crystal  space group  case  functional  result  observed
Ca2SnO4 (calcium orthostannate)  P-62m  -  r²SCAN, harmonic  lowest optical phonon at Γ (negative if imaginary) by r2SCAN 95 cm⁻¹; highest phonon at Γ without the LO shift by r2SCAN 655 cm⁻¹; lowest phonon among the waves that double the cell (negative if imaginary) by r2SCAN 64 cm⁻¹; most imaginary phonon (negative, or 0 if there is none) by r2SCAN 0 cm⁻¹; top of the phonon spectrum by r2SCAN 670 cm⁻¹; mean phonon frequency by r2SCAN 325 cm⁻¹  -
AgScS2  R3m  element: Ag  r²SCAN+rVV10, harmonic  lowest optical phonon at Γ (negative if imaginary) by r2SCAN 41 cm⁻¹; highest phonon at Γ without the LO shift by r2SCAN 374 cm⁻¹; lowest phonon among the waves that double the cell (negative if imaginary) by r2SCAN 14 cm⁻¹; most imaginary phonon (negative, or 0 if there is none) by r2SCAN 0 cm⁻¹; top of the phonon spectrum by r2SCAN 406 cm⁻¹; mean phonon frequency by r2SCAN 191 cm⁻¹  -
SiC (silicon carbide)  Pm-3n  -  r²SCAN, harmonic  lowest optical phonon at Γ (negative if imaginary) by r2SCAN 270 cm⁻¹; highest phonon at Γ without the LO shift by r2SCAN 1049 cm⁻¹; lowest phonon among the waves that double the cell (negative if imaginary) by r2SCAN 154 cm⁻¹; most imaginary phonon (negative, or 0 if there is none) by r2SCAN 0 cm⁻¹; top of the phonon spectrum by r2SCAN 1049 cm⁻¹; mean phonon frequency by r2SCAN 580 cm⁻¹  SiC (3-layer polytype, F-43m): highest zone-centre phonon 795 cm⁻¹ (Raman)
Ca3Ni8ScO16  Pm  -  r²SCAN, harmonic  lowest optical phonon at Γ (negative if imaginary) by r2SCAN 85 cm⁻¹; highest phonon at Γ without the LO shift by r2SCAN 611 cm⁻¹; lowest phonon among the waves that double the cell (negative if imaginary) by r2SCAN -89 cm⁻¹; most imaginary phonon (negative, or 0 if there is none) by r2SCAN -164 cm⁻¹; top of the phonon spectrum by r2SCAN 611 cm⁻¹  -
IrOs2Te6  Pnma  element: Te  r²SCAN, harmonic  lowest optical phonon at Γ (negative if imaginary) by r2SCAN 21 cm⁻¹; highest phonon at Γ without the LO shift by r2SCAN 222 cm⁻¹; lowest phonon among the waves that double the cell (negative if imaginary) by r2SCAN 12 cm⁻¹; most imaginary phonon (negative, or 0 if there is none) by r2SCAN 0 cm⁻¹; top of the phonon spectrum by r2SCAN 222 cm⁻¹; mean phonon frequency by r2SCAN 149 cm⁻¹  -
CdIn2GeN4  Pmn21  -  r²SCAN, harmonic  lowest optical phonon at Γ (negative if imaginary) by r2SCAN 86 cm⁻¹; highest phonon at Γ without the LO shift by r2SCAN 720 cm⁻¹; lowest phonon among the waves that double the cell (negative if imaginary) by r2SCAN 66 cm⁻¹; most imaginary phonon (negative, or 0 if there is none) by r2SCAN 0 cm⁻¹; top of the phonon spectrum by r2SCAN 734 cm⁻¹; mean phonon frequency by r2SCAN 357 cm⁻¹  -
TiIr2Zn  Fm-3m  element: Zn  r²SCAN, harmonic  lowest optical phonon at Γ (negative if imaginary) by r2SCAN 170 cm⁻¹; highest phonon at Γ without the LO shift by r2SCAN 253 cm⁻¹; lowest phonon among the waves that double the cell (negative if imaginary) by r2SCAN 92 cm⁻¹; most imaginary phonon (negative, or 0 if there is none) by r2SCAN 0 cm⁻¹; top of the phonon spectrum by r2SCAN 337 cm⁻¹; mean phonon frequency by r2SCAN 181 cm⁻¹  -